Calculated properties

AgCuHgGeS4 in I-4, ε_[100] = -1%, uniaxial by DFT (PBEsol) -> volume 20.9 Å³/atom
Co3PtCu4 in P2/m, +0.8% (001) biaxial strain by r2SCAN meta-GGA -> volume 12.0 Å³/atom
Ce2O2Cl5 in Cmmm, -1.5% biaxial strain in the (010) plane by r2SCAN meta-GGA -> volume 26.5 Å³/atom
Ag2CdGeS3Te in Cm by r2SCAN meta-GGA -> volume 24.9 Å³/atom
TiSiC2 in P63mc by MACE-MPA-0 (machine-learned potential) -> volume 11.6 Å³/atom
Cd6Se4TeS in C222 by r2SCAN meta-GGA -> volume 29.3 Å³/atom
Ti2Ru4Ni2B in I4/mmm by DFT (PBEsol) -> volume 12.4 Å³/atom
LaAuO3 in Ama2 by DFT (PBEsol) -> volume 14.8 Å³/atom; vs observed: LaAuO3 (Pbcm): volume = 15.02 Å³/atom (diffraction)
SbNO in I212121, ε_[001] = -3%, uniaxial by DFT-LDA -> volume 19.1 Å³/atom
Ca2Ni2O5 in P4/mmm, +3.6% biaxial strain in the (110) plane by SG4 -> volume 11.6 Å³/atom
Mg2AlVO6 in R3 by WC -> volume 9.7 Å³/atom
Cs2Li2RhO4 in Immm, +2% biaxial strain in the (001) plane by PET-OMat-S (machine-learned potential) -> volume 17.2 Å³/atom
CoPtPdNi5 in P4/mmm by EAM (force field) -> volume 11.8 Å³/atom
MgGeIn2O5 in P3m1 by r²SCAN+rVV10 -> volume 12.5 Å³/atom
W2Mo2CrN5 in P3m1, +1.5% uniaxial strain along [0001] by r2SCAN meta-GGA -> volume 9.9 Å³/atom
Heusler TiFe2Sn in Fm-3m by r2SCAN meta-GGA -> volume 13.5 Å³/atom; vs observed: volume = 14.01 Å³/atom (diffraction)
GeBi2S2Te2 in Pmm2 by PET-OMat-S (machine-learned potential) -> volume 32.3 Å³/atom
HfSnSi4CGe5 in R3 by MACE-MPA-0 (machine-learned potential) (remark: doubtful: it relaxed to a cell whose proportions differ from the given one's by over 8%) -> volume 19.3 Å³/atom
C5H5Br2N in Pca21, at a pressure of 3 GPa by r²SCAN+D3(BJ) -> volume 11.3 Å³/atom; vs observed: C5H5Br2N (Pca21) at ambient pressure: volume = 13.58 Å³/atom (297 K, diffraction)
VW3 in Immm, -0.8% (010) biaxial strain by r2SCAN meta-GGA -> volume 15.1 Å³/atom
Cr3Se4 in P-1 by PET-OMat-S (machine-learned potential) (remark: doubtful) -> volume 20.1 Å³/atom
WCo2Ni in P4/mmm by DFT (PBEsol) -> volume 11.3 Å³/atom
Au7Al3 in C2/m by r2SCAN meta-GGA (remark: doubtful: this method may have relaxed the cell to another structure than the given one) -> volume 17.3 Å³/atom
Mg3Hg3Se4Te2 in P3m1, at 3 GPa by WC -> volume 28.3 Å³/atom
ZnGa2Se4 in Fd-3m, ε_[110] = -3%, uniaxial by HSE06 hybrid DFT -> volume 21.7 Å³/atom
C4H4TlI3N2 in P-1 by r²SCAN+D3(BJ) -> volume 20.7 Å³/atom
MgAl2Se2S2 in C2 by r2SCAN meta-GGA -> volume 23.5 Å³/atom
β-TaNO, at a pressure of 15 GPa by r²SCAN+SOC -> volume 10.2 Å³/atom; vs observed: TaNO (P21/c) at ambient pressure: volume = 10.76 Å³/atom (diffraction)
Au6Ge5 in C2/m by DFT (PBEsol) -> volume 19.1 Å³/atom
SiBr4 in I-43m, at a pressure of 0.5 GPa by HSE06+D3 -> volume 38.6 Å³/atom; vs observed: SiBr4 (P21/c) at ambient pressure: volume = 33.91 Å³/atom (147 K, diffraction)
Mn2AlGaN in P4/mmm by DFT (PBEsol) -> volume 11.5 Å³/atom
36H-SiC in P3m1, -0.75% biaxial strain in the (0001) plane by MEAM (force field) -> volume 10.2 Å³/atom; vs observed: unstrained SiC (P3m1): volume = 10.33 Å³/atom (diffraction)